Calculated properties

- PrH3 (praseodymium trihydride) (#12): r2SCAN volumetric mass density 5.76 g cm⁻³ [experiment: PrH3 (amorphous): density 5.5 g/cm³]
- SiB2O5 (#55): r2SCAN incompressibility 272 GPa
- zavaritskite (bismuth oxyfluoride): AFQMC on the volume (with the RPA's size correction) AFQMC atomic volume 15.06 Å³/atom, auxiliary-field quantum Monte Carlo correction to the volume -1.0 %, bulk modulus K calculated with AFQMC 127 GPa [experiment: volume 14.57 Å³/atom (diffraction)]
- Cs3Cu2O5 (Cmcm): r2SCAN+U volumetric mass density 3.98 g cm⁻³, energy above the convex hull of competing phases 150 meV per atom
- YBeSiBO6 (P-1): a fit to the RPA's screening (on r2SCAN's bands) screening parameter 1.51 Å⁻¹
- Re3Tc5OsGe (#31): r2SCAN incompressibility 330 GPa
- Zr2VCrAs2 (Pmc21): r2SCAN V/N 17 Å³/atom
- orthorhombic tantalum(V) nitride: GW (G0W0 from r2SCAN) calculated band gap 2.2 eV
- YScF6 (#31): r2SCAN volumetric mass density 4.49 g cm⁻³, energy above the convex hull of competing phases 22 meV per atom, atomization energy per atom 6.03 eV atom⁻¹
- Ca3B4 (#26), treated as non-magnetic: r2SCAN E_f -0.2 eV atom⁻¹
- Y3TiO6 (#148): r2SCAN+U E_f -3.8 eV atom⁻¹
- TiMnFe4 (100) surface (#216): r2SCAN E_vac − EF 4.1 eV
- Li3B4O6N (#9): r2SCAN magnetic moment per atom 0.0 μB per atom
- ScIrH3 (P-3m1): r2SCAN first-step weight loss due to H2 release 1.26 %
- Rh2ZrS5 (P-1): r2SCAN+rVV10 V/N 19 Å³/atom
- BaZr4Si2 (#63): r2SCAN (remark: the magnetic order is undecided) maximum on-site magnetic moment 0.35 μ_B, μ_0M_s 0.03 T, modulus of the electron spin polarization P(EF) 2 %, energy advantage of parallel spin alignment over the best alternative arrangement 0.0 meV per magnetic atom